Within GGA-PBEsol, CsCl-type cobalt monosilicide is found to have a net spin moment of 0.21 μ_B/atom.

HfMo2VO8 (space group P-4m2, no. 115) was studied in PET-OMat-S (machine-learned potential) (remark: doubtful: it relaxed to a cell whose proportions differ from the given one's by over 8%; without LO-TO splitting), where its maximum zone-center phonon frequency (no LO-TO splitting) equals 625 1/cm.

In the lab, unstrained RbZn4As3 (P4/mmm) shows a volume of 22.52 Å³/atom (200 K, diffraction). Within PET-OMat-S (machine-learned potential), RbZn4As3 (space group P4/mmm, no. 123) ((001) biaxial strain, ε = +0.75%) is found to have a V/N of 23.7 Å3/atom.

ordered GeS0.5Se0.5 (space group Pmn21, no. 31) was studied in rev-vdW-DF2, where its V/N equals 22.3 Å3/atom.

Within GGA-PBE, Tl4SnS4 (space group P-43m) is found to have a hole conductivity effective mass (directional harmonic mean) of 0.582 m0.

Measurements on unstrained Sb2Te3 (R-3m) find a volume of 31.24 Å³/atom (diffraction). Within r2SCAN+D3(BJ), Sb2Te3 (antimony telluride) (space group R-3m, no. 166) ((0001) biaxial strain, ε = -1%) is found to have a V/N of 32.4 Å3/atom.

Fe4Co3Ni (space group P4/mmm, no. 123) was studied in PET-OMat-S (machine-learned potential), where its lowest optical phonon frequency at Γ (imaginary shown as negative) equals 106.9 1/cm.

Within GGA-PBEsol, a sheet of WTe2 (+1% biaxial strain in its plane) is found to have a mean nearest-neighbor separation of 2.714 Å, an out-of-plane distance between the outermost atoms of 3.594 Å, a shortest Te–neighbor distance in the first coordination shell of 2.714 Å and a distance from Te to its farthest first-shell neighbor of 2.714 Å.

As measured, CaF2 (Fm-3m) at ambient pressure has a volume of 13.50 Å³/atom (100 K, diffraction). Within PBEsol+D3(BJ), CaF2 (calcium fluoride) (space group P42/mnm, no. 136) (at 2.5 gigapascals) is found to have a V/N of 15.0 Å3/atom.

Within MACE-MPA-0 (machine-learned potential), ordered Cd0.25Zn0.75Te (space group Pm, no. 6) is found to have a formation enthalpy of -0.49 eV atom⁻¹.

Within RPBE, BaSrZr2O6 (space group Amm2, no. 38) (remark: doubtful: it includes the strain energy of another functional's geometry) is found to have a formation enthalpy of -3.09 eV atom⁻¹.

YScIn2N4 (space group R-3m, no. 166) ([11-20] axis strained by -4.5%, remaining dimensions unchanged) was studied in r²SCAN, where its lowest optical phonon frequency at Γ (imaginary shown as negative) equals 89.30 1/cm, its ⟨ε_∞⟩ equals 7.830 and its polarization-averaged long-wavelength refractive index equals 2.798.

Within DFT-LDA, Zn4SnSeTe4 (space group P4mm, no. 99) (remark: doubtful) is found to have a mean density of states in a window of roughly ±0.2 eV centred on E_F of 0.416 states/eV per atom.

LiAlTaP3 (space group Ama2, no. 40) (applied [001]–[010] shear of +3%) was studied in r²SCAN, where its mean density of states in a window of roughly ±0.4 eV centred on E_F equals 0.259 states/eV per atom.

Experimentally, SnSSe (alloy, P-3m1) has a band gap of 1.59 eV (nanostructure, diffuse reflectance). SnSSe (space group P2/m, no. 10) was studied in PBE+D3, where its calculated energy gap equals 0.76 eV.

Nb3Si (space group I-4, no. 82) ((001) biaxial strain, ε = -0.75%) was studied in GGA-PBE, where its strain perpendicular to the (001) plane equals 0.672 %.

Within PET-OMat-S (machine-learned potential), a sheet of HfSeTe (+3.6% biaxial strain in its plane) is found to have an energy difference ΔE with respect to the unstrained lattice of 20.70 meV/atom and an average in-plane stress (tensile positive) of 2.012 N/m.

ordered Cd0.5Zn0.5S (space group Pm, no. 6) ((001) biaxial strain, ε = -0.75%) was studied in GGA-PBEsol, where its distance from Cd to its farthest first-shell neighbor equals 2.531 Å and its strain perpendicular to the (001) plane equals 0.592 %.

Experimentally, CaTiO3 (Pnma) has a volume of 11.17 Å³/atom (diffraction). Within PET-MAD-S 1.6 (machine-learned potential), cubic calcium titanate is found to have a V/N of 11.4 Å3/atom.

Within GGA-PBEsol, Cd3Hg3SSe5 (space group P3m1, no. 156) is found to have a VRH shear modulus G of 14.41 GPa, a Young's modulus (Voigt–Reuss–Hill average) of 39.62 GPa, a c11 of 72.93 GPa, a c12 of 45.82 GPa, a c13 of 38.39 GPa and a c33 of 83.73 GPa.

Within GGA-PBE, RhCoAs (space group Pnma, no. 62) is found to have a formation enthalpy of -0.30 eV atom⁻¹.

Ga2Al2NP3 (space group Pm) was studied in GFN1-xTB (tight binding), where its VRH shear modulus G equals 39.09 GPa, its Young's modulus (Voigt–Reuss–Hill average) equals 99.61 GPa, its maximum zone-centre vibrational frequency of the computational cell equals 424.6 1/cm, its ΔE vs. C2 order equals 7.739 meV/atom, its Poisson's ratio (Voigt–Reuss–Hill average) equals 0.274 and its calculated Vickers hardness (empirical relation) equals 5.902 GPa.

ordered AlP0.5As0.5 (space group F-43m, no. 216) was studied in GGA-PBEsol, where its conduction-band effective mass equals 0.31 m0.

Within GGA-PBE, Ge4S3Se5 (space group C2) (+2% biaxial strain in the (001) plane) is found to have a cell parameter a of 11.48 Å, a b-axis length of 6.060 Å, a length of lattice vector c of 11.07 Å, a crystallographic density D_x of 3.720 g/cm3, a mean nearest-neighbor separation of 2.323 Å and a shortest Ge–neighbor distance in the first coordination shell of 2.264 Å.

VMoS2Se2 (space group P-6m2, no. 187) (keeping the TaMoS2Se2 lattice) was studied in GGA-PBE, where its mean density of states in a window of roughly ±0.2 eV centred on E_F equals 0.145 states/eV per atom, its DOS spin polarization near E_F equals -25.02 % and its maximum spin magnetic moment on a single atom equals 1.145 μ_B.

Within PET-OMAD-S (machine-learned potential), Ga4Al2N5P (space group P3m1, no. 156) is found to have a VRH shear modulus G of 80.65 GPa, a Young's modulus (Voigt–Reuss–Hill average) of 206.6 GPa, a c11 of 261.4 GPa, a c12 of 111.4 GPa, a c13 of 90.36 GPa and a c33 of 308.6 GPa.

InGa3Al2N6 (space group P3m1, no. 156) was studied in GGA-PBE (remark: doubtful: it includes the strain energy of another functional's geometry), where its formation enthalpy equals -0.65 eV atom⁻¹.

ZrTa8AlC6 (space group P-6m2, no. 187) ((0001) biaxial strain, ε = +0.8%) was studied in GGA-PBEsol, where its strain perpendicular to the (0001) plane equals -0.538 %.

NiAuCu2Sn4 (space group P3m1, no. 156) was studied in SCAN, where its mean density of states in a window of roughly ±0.2 eV centred on E_F equals 0.282 states/eV per atom.

L12 CuPt3 (space group Pm-3m, no. 221) was studied in GGA-PBE, where its cell parameter a equals 3.894 Å, its crystallographic density D_x equals 18.24 g/cm3, its mean nearest-neighbor separation equals 2.754 Å, its shortest Pt–neighbor distance in the first coordination shell equals 2.754 Å and its distance from Pt to its farthest first-shell neighbor equals 2.754 Å.

RuV3O8 (space group Cmmm) was studied in GGA-PBE (remark: doubtful), where its distance from O to its farthest first-shell neighbor equals 2.008 Å.

Mn3FeP4 (space group Pm, no. 6) was studied in SevenNet-l3i5 (machine-learned potential), where its V/N equals 11.8 Å3/atom.